First-principles data

ordered Zr2Ta0.5Nb0.5N3 (space group P-6m2)
functional: r2SCAN
density: 8.67 g/cm³
energy above competing phases: 68 meV/atom
cohesive energy: 7.17 eV/atom
states at Fermi level: 0.08 per eV per atom

BaCaVO(PO4)2 (space group P21/c)
functional: r²SCAN+U
remark: the magnetic order is undecided
largest atomic moment: 0.72 μB
magnetisation: 0.06 T
lead of parallel spins over the best other order: 0.0 meV per magnetic atom

Zr6MnRu3Ga2O2 (space group Imm2)
functional: r2SCAN
formation energy: -1.25 eV per atom

Co3O2(TeO3) (space group P-1)
functional: PET-OMat, harmonic, on a structure that the potential relaxed and DFT didn't
lowest optical phonon at Γ (negative if imaginary) by a learned potential: 22 cm⁻¹
highest phonon at Γ without the LO shift by a learned potential: 726 cm⁻¹
lowest phonon among the waves that double the cell (negative if imaginary) by a learned potential: 12 cm⁻¹
most imaginary phonon (negative, or 0 if there is none) by a learned potential: 0 cm⁻¹
top of the phonon spectrum by a learned potential: 753 cm⁻¹
mean phonon frequency by a learned potential: 291 cm⁻¹

MnFeRu2 (space group Ama2)
functional: r2SCAN
shear modulus: 104 GPa
Young's modulus: 264 GPa

V3Tc3MnRu (space group R3m), (0001) surface
functional: r²SCAN+rVV10
surface energy: 3.27 J/m²

GdLuO3 (space group Pnma)
functional: r2SCAN
net magnetic moment: 0.00 μB per atom

WRu3 (space group P63/mmc)
functional: anisotropic Eliashberg theory in r²SCAN
superconducting temperature by anisotropic Eliashberg theory in r2SCAN: 9.7 K

Ca3LaSb3 (space group R3c)
functional: r²SCAN+rVV10
net magnetic moment: 0.00 μB per atom

TiW2B4 (space group Immm)
functional: r2SCAN
volume: 9.5 Å³ per atom

BaCr5Fe3 (space group P4/nmm)
functional: r2SCAN
density: 5.82 g/cm³
energy above competing phases: 295 meV/atom
cohesive energy: 3.42 eV/atom
states at Fermi level: 0.67 per eV per atom

TlBiO4 (space group P2/c)
functional: r2SCAN
volume: 13.9 Å³ per atom

Nb3Mn3ZnGeSi (space group P-6)
functional: r2SCAN
calculated band gap: 0.00 eV

Mo3BN5 (space group Pbam)
functional: r2SCAN
formation energy: -0.53 eV per atom

aluminum phosphate-34 (space group R-3)
functional: r²SCAN+rVV10
volume: 22.8 Å³ per atom
lab value: AlPO4 (P3121): volume = 12.86 Å³/atom (diffraction)

Fe3Si4O12 (space group P1)
functional: r²SCAN+U+rVV10
bulk modulus: 80 GPa

NiNb2N4 (space group Pmc21)
functional: r2SCAN
density: 6.37 g/cm³
energy above competing phases: 163 meV/atom
cohesive energy: 5.90 eV/atom

TiCrAs (space group P-62m), double counting: fixed, bands: r2scan, kelvin: 600
functional: r²SCAN+DMFT at 600 K with a fixed double counting
magnetic ions' share of the states at the poorer edge of the gap by DMFT, taken as 0 if there is no gap or a wide band sets it: 0.00 %

AlTa3N6 (space group Cm)
functional: r2SCAN
net magnetic moment: 0.00 μB per atom

Sr2Zn2SnN4 (space group R-3m)
functional: r2SCAN
calculated band gap: 0.89 eV

Cu5ScO4 (space group P21/c)
functional: r2SCAN
formation energy: -1.29 eV per atom

NaCo(CO3)2 (space group R-3)
functional: r²SCAN+U
net magnetic moment: 0.00 μB per atom

Hf3MoN6 (space group Pnma)
functional: r2SCAN
net magnetic moment: 0.00 μB per atom

CaLaMgTaO6 (space group P-1)
functional: r2SCAN
density: 6.46 g/cm³
energy above competing phases: 5 meV/atom
cohesive energy: 6.67 eV/atom